DFT results

Within HSE06, beta-CsBiS2 [P21/c] is found to have a calculated energy gap of 2.1 eV. When it is measured, the band gap is 1.43 eV (β, CsSbS2 type).
Sr₂SeCl₂ [P3̄m1, #164] was studied in HSE06, where its calculated energy gap equals 4.5 eV.
BiLiK₂ [P6/mmm, #191] was studied in HSE06, where its calculated energy gap equals 0.6 eV.
MgLi₂SiO₄ [Pmn2₁, #31] was studied in HSE06, where its calculated energy gap equals 6.8 eV.
Within r²SCAN, FeCsP [P4/nmm, #129] is found to have a calculated energy gap of 0.0 eV.
Within r²SCAN+D3, Se [P3̄m1, #164] is found to have a calculated energy gap of 0.4 eV. When Se (trigonal) is measured, the band gap is 1.85 eV (at low temperature).
Within r²SCAN, CaAlF5 [P21/c] is found to have a calculated energy gap of 8.2 eV.
Within HSE06, K2TlTaTe4 [I-42m] is found to have a calculated energy gap of 2.0 eV.
CsPF₆ [R3̄m, #166] was studied in evGW0, where its calculated energy gap equals 13.4 eV.
Within an optimally tuned hybrid with spin-orbit coupling, rhombohedral perovskite GaLaO₃ is found to have a calculated energy gap of 6.0 eV. Experimentally, GaLaO3 (orthorhombic perovskite, Pnma) has a band gap of 4.4 eV.
Ca2Y2S5 [P4/m] was studied in HSE06, where its calculated energy gap equals 2.1 eV.
RhRbOF₄ [C2/m, #12] was studied in r²SCAN+rVV10, where its calculated energy gap equals 0.2 eV.
Within HSE06, WOCl₃ [Imm2, #44] is found to have a calculated energy gap of 1.4 eV.
Ti₂MnO₄ [Cmcm, #63] was studied in r²SCAN+U, where its calculated energy gap equals 1.0 eV.
Within HSE06, BiLi₃ [P3m1, #156] is found to have a calculated energy gap of 0.6 eV. As measured, BiLi3 (Fm-3m) has a band gap of 0.7 eV (thermal gap).
Within PBE, rock-salt GeS [Fm-3m] is found to have a calculated energy gap of 0.0 eV. Measurements on GeS (Pnma) find a band gap of 1.77 eV (298 K).
Be3PN [Imma] was studied in HSE06, where its calculated energy gap equals 1.1 eV.
Hg₃Cl₂ [I4/mmm, #139] was studied in r²SCAN+rVV10, where its calculated energy gap equals 1.9 eV.
Within HSE06, BaSeS2 [P-421m] is found to have a calculated energy gap of 2.3 eV.
Within DD-r²SCANH with spin-orbit coupling, IrPSe [Pca2₁, #29] is found to have a calculated energy gap of 1.9 eV.
LuHfSbO6 [P2/c] was studied in r²SCANh, where its calculated energy gap equals 4.9 eV.
Within HSEsol, Tl2TeI2Br4 [I4/m] is found to have a calculated energy gap of 2.3 eV.
rocksalt CaS [Fm3̄m, #225] was studied in an optimally tuned hybrid, where its calculated energy gap equals 4.2 eV. In experiments on it, the band gap is 4.41 eV.
ordered SmMg₅.₅Zn₁.₅ [P4/mmm, #123] was studied in r²SCAN (remark: 4f levels left out), where its calculated energy gap equals 0.0 eV.
KNbB2O6 [Pmn21] was studied in HSE06, where its calculated energy gap equals 5.0 eV.
SrHfB₂O₆ [P3̄1c, #163] was studied in HSE06, where its calculated energy gap equals 6.9 eV.
double perovskite WMgBa₂O₆ was studied in G0W0 with spin-orbit coupling, where its calculated energy gap equals 4.7 eV.
Within HSE06, BeSO4 [Pc] is found to have a calculated energy gap of 8.8 eV.
RbBiTi2O6 [I4mm] was studied in HSE06, where its calculated energy gap equals 4.1 eV.
In₂ZnSrSe₄ [Cmc2₁, #36] was studied in r²SCAN+rVV10, where its calculated energy gap equals 1.0 eV.
Within PBEsol, PdH [Fm-3m] is found to have a calculated energy gap of 0.0 eV. When PdH (Fm-3m) is measured, the band gap is 0 eV (a metal, no gap).
CuTlSe [P4/nmm, #129] was studied in HSE06, where its calculated energy gap equals 0.4 eV. In the lab, CuTlSe (P4/nmm) shows a band gap of 0.56 eV (polycrystal, doped, Arrhenius fit of Hall carrier density).